Simulation summary

PtSnO4 (space group P2/m, no. 10) by PET-OMAD-S (machine-learned potential) → arithmetic mean of the Voigt and Reuss shear moduli 86.44 GPa, polycrystalline Young's modulus (Hill) 227.4 GPa, Poisson's ratio ν_H in the Hill approximation 0.316, isotropic aggregate V_P 5.935 km s⁻¹, polycrystalline transverse sound velocity 3.081 km s⁻¹, Debye temperature Θ_D from the average sound velocity 455.1 K
Ga4HgAs4Te (space group R3m, no. 160) by PET-OMat-S (machine-learned potential) → elastic stiffness constant C44 20.83 GPa, Poisson's ratio ν_H in the Hill approximation 0.282, isotropic aggregate V_P 3.892 km s⁻¹, polycrystalline transverse sound velocity 2.144 km s⁻¹, Debye temperature Θ_D from the average sound velocity 240.1 K
AlInLi2Se4 (space group I-4, no. 82) by PET-OMAD-S+D3(BJ) (machine-learned potential) → elastic stiffness constant C44 21.74 GPa, Poisson's ratio ν_H in the Hill approximation 0.339, isotropic aggregate V_P 3.744 km s⁻¹, polycrystalline transverse sound velocity 1.850 km s⁻¹, Debye temperature Θ_D from the average sound velocity 216.6 K
Sn2InAu (space group P4/mmm, no. 123) by PBEsol → lowest zone-centre optic mode frequency (negative when imaginary) 41.37 1/cm
NiPd2Si6 (space group P-3m1, no. 164) by mBEEF → volume per atom 15 Å³/atom
Cd4MgS2Te3 (space group R3m, no. 160) by PBEsol → lowest zone-centre optic mode frequency (negative when imaginary) 22.17 1/cm, isotropic average of the lattice thermal conductivity tensor at 300 K 3.089 W/mK, κ_L perpendicular to c at 300 K 3.584 W/mK, lattice thermal conductivity (κ_xx + κ_yy + κ_zz)/3 at 300 K with one isotope per element 3.130 W/mK
In2CaP2 (space group R-3m, no. 166) by PET-OMat-S+D3(BJ) (machine-learned potential) → enthalpy of formation -0.6 eV/atom
InLiNa2Br2Cl4 (space group P1, no. 1) by r2SCAN+D3(BJ)-ATM → volume per atom 26 Å³/atom
Mo4CaBaO8 (space group Amm2, no. 38), under uniaxial strain of +1.2% in the [001] direction by r2SCAN+SOC → volume per atom 12 Å³/atom
Cd2Pb3S5 (space group R-3m, no. 166) by r2SCAN (remark: doubtful) → effective mass of electrons 0.25 m₀
W3MoS8 (space group P-6m2) by HSE06 → computed E_g^dir 1.882 eV [experiment: Mo0.25W0.75S2 (alloy, P63/mmc): band gap = 2.27 eV (1 layer, 300 K, scanning tunnelling spectroscopy)]
CuBS2 (space group P21, no. 4) by LDA → computed E_g^dir 0.826 eV [experiment: CuBS2 (I-42d): band gap = 3.61 eV (powder, UV-Vis diffuse reflectance)]
Sr2In2Al2Te5Se3 (space group P1) by PBEsol → isotropic aggregate V_P 3.048 km s⁻¹, polycrystalline transverse sound velocity 1.728 km s⁻¹, Debye temperature Θ_D from the average sound velocity 181.0 K
PtRu (space group P4/nmm, no. 129) by RPA@PBEsol (remark: doubtful: it includes the strain energy of another functional's geometry) → enthalpy of formation 0.0 eV/atom
TaS2 (space group R-3m), -2.4% uniaxial strain along [1-100], other dimensions held by rVV10 → N(E) within ~0.2 eV of E_F 0.510 states/eV per atom, Fermi velocity averaged over the Fermi surface 5.167 10⁵ m/s, E_strained − E_unstrained 5.853 meV atom⁻¹, uniaxial stress σ (positive in tension) -3.974 GPa
α-SnWO4, +1% (001) biaxial strain by PET-OMat-S (machine-learned potential) → E_strained − E_unstrained 1.461 meV atom⁻¹, ⟨σ_∥⟩ (tension positive) 1.609 GPa
SnPbSSe (space group R3m, no. 160), +2.4% (0001) biaxial strain by HSE06 → volume per atom 28 Å³/atom
Cu3Y2LaO6 (space group C2/m, no. 12) by MACE-MPA-0+D3(BJ) (machine-learned potential) → enthalpy of formation -2.5 eV/atom
BaSrCuAg (space group F-43m) by HSE06 → computed electronic band gap 0.0 eV
2H-CuYO2 (space group P63/mmc, no. 194) by r2SCAN (remark: doubtful: two programs disagree under PBEsol) → imaginary refractive index (193 nm) 0.957
Ge6SiC (space group R3m, no. 160), +1% [0001] uniaxial strain, lateral dimensions fixed by MACE-MPA-0 (machine-learned potential) (remark: without LO-TO splitting) → ω_max(Γ) 528 1/cm
PbAgSc (space group F-43m, no. 216) by PBEsol → volume per atom 23 Å³/atom
SnMgP2 (space group I-42d, no. 122), under uniaxial strain of +3.6% in the [110] direction by r2SCAN → volume per atom 25 Å³/atom
Zn4HgSe2Te3 (space group R3m, no. 160), under uniaxial strain of +2.4% in the [11-20] direction by Hartree-Fock → volume per atom 31 Å³/atom
TaRbSBr4 (space group C2, no. 5) by r2SCAN+D3(BJ)+SOC → hole effective mass (harmonic mean over directions) 1.789 m₀
beta-ZrSi, +1% (010) biaxial strain by HISS (remark: without LO-TO splitting) → ω_max(Γ) 397 1/cm
Cu3WTi4 (space group P4/mmm, no. 123) by PBEsol+SOC → total magnetic moment per atom 0.2 μ_B/atom
Al3InN3P (space group Amm2, no. 38) by LDA → enthalpy of formation -0.8 eV/atom
Ta5Mo (space group Cmmm) by PBEsol → lowest zone-centre optic mode frequency (negative when imaginary) 93.30 1/cm
V6Pb2BaO18 (space group C2, no. 5), shear strain of +4.5% between the [001] and [010] directions by PBEsol → lowest zone-centre optic mode frequency (negative when imaginary) 29.31 1/cm
Au2SiSe3 (space group Cmc21, no. 36) by HSE06+D3 → lowest zone-centre optic mode frequency (negative when imaginary) 32.34 1/cm
Sn8CSi (space group I-4) by MS-B86bl (remark: doubtful: it includes the strain energy of another functional's geometry) → enthalpy of formation 0.3 eV/atom